Within MS-PBEl, tetragonal CsO2 (I4/mmm) is found to have a mean atomic volume of 25.7 Å3/atom. As measured, it has a volume of 24.55 Å³/atom (diffraction).